Computed values

Crystal; Space group; measured; Method; Result
RbBi2F7; Pmmn; -; GGA-PBEsol; theoretical energy gap 4.0 eV
KBi; P2₁2₁2₁, orthorhombic; -; r2SCAN+rVV10; "ρ_calc 5.11 g cm⁻³; energy above the lowest-energy combination of other phases -22 meV atom⁻¹; E_coh per atom 2.21 eV/atom"
Li₂Se; Pnma, orthorhombic; -; r2SCAN+D4; net magnetic moment μ 0.0 μB per atom
beta-SnS; -; "SnS (Pnma): electron mass 0.45 m_e (density-of-states, approximate); SnS (orthorhombic, Pnma): hole mass 0.95 m_e (density-of-states)"; r2SCAN+rVV10; "electron density-of-states effective mass 0.36 m0; lightest principal electron mass 0.09 m0; m*_e along the heaviest axis 0.79 m0; energy separation to the next conduction band at the CBM 3.41 eV; valence-band DOS effective mass 0.28 m0; lowest hole effective mass in any crystal direction 0.06 m0"
Li3CuS2; P-4m2; -; HSE; theoretical energy gap 3.4 eV
MgNb₂O₆; P3̄, trigonal; MgNb2O6 (Pbcn): formation enthalpy -2576 kJ/mol, or -2.966 eV/atom (powder, DSC heat of reaction of MgO with Nb2O5); r²SCAN; formation energy -2.9 eV/atom
Li₂CdZnSb₂; P4̄m2, tetragonal; -; r2SCAN+rVV10; net magnetic moment μ 0.0 μB per atom
HgCd₂Br₆; P3̄1m, trigonal; -; r2SCAN+rVV10; theoretical energy gap 2.5 eV
YIr₄Cd; F4̄3m, cubic; -; GGA-PBE; volume 18 Å³ per atom
TaNCl; P2₁/m, monoclinic; -; r2SCAN+rVV10; net magnetic moment μ 0.0 μB per atom
LaZn₄; I4/mmm, tetragonal; -; r²SCAN; "ρ_calc 6.87 g cm⁻³; energy above the lowest-energy combination of other phases 7 meV atom⁻¹; E_coh per atom 2.33 eV/atom; density of states at the Fermi energy 0.65 per eV per atom"
Pt₂Pb; Fd3̄m, cubic; -; r2SCAN+rVV10; net magnetic moment μ 0.0 μB per atom
Na₂Cu₂ZrS₄; C2/m, monoclinic; -; HSE; net magnetic moment μ 0.0 μB per atom
Pb₃Sb₂Te₂S₄; R3̄m, rhombohedral; -; r2SCAN+rVV10; "wavenumber of the softest optical phonon 22 cm⁻¹; ω_max(Γ) with LO–TO splitting 241 cm⁻¹"
ReGa₄; Im3̄m, cubic; -; r²SCAN; "ρ_calc 8.11 g cm⁻³; E_coh per atom 3.92 eV/atom; density of states at the Fermi energy 0.359 per eV per atom"
SrTl₃; Pm3̄m, cubic; -; r²SCAN; formation energy -0.3 eV/atom
CsClF; I4/mmm, tetragonal; -; r2SCAN+rVV10; theoretical E_g (direct) 3.58 eV
Be(N₃)Br; P2/c, monoclinic; -; r2SCAN+rVV10; "ρ_calc 2.67 g cm⁻³; energy above the lowest-energy combination of other phases 293 meV atom⁻¹; E_coh per atom 4.23 eV/atom"
MoTeSe; Pnnm, orthorhombic; -; HSE06+D3; theoretical energy gap 0.9 eV
BePdS₂; P4₂/mmc, tetragonal; -; r²SCAN; "mean sound velocity (Debye average) 3.09 km/s; maximum sound velocity over all directions 6.50 km/s; minimum acoustic velocity v_min over all propagation directions 2.38 km/s; polycrystalline specific acoustic impedance ρv_L 26.0 MRayl; minimum lattice thermal conductivity at room temperature (Cahill model) 0.86 W/m·K"
Cd2ZnTeO6; R3; -; r²SCAN; volume 12 Å³ per atom
PdPtI₈; Cmmm, orthorhombic; -; HSE; theoretical energy gap 0.0 eV
Lu₄SnCN₂; P3m1, trigonal; -; GGA-PBE; "ρ_calc 10.43 g cm⁻³; energy above the lowest-energy combination of other phases 52 meV atom⁻¹; E_coh per atom 5.89 eV/atom; density of states at the Fermi energy 0.16 per eV per atom"
CsBeAs; Imma, orthorhombic; -; r²SCAN; formation energy -0.6 eV/atom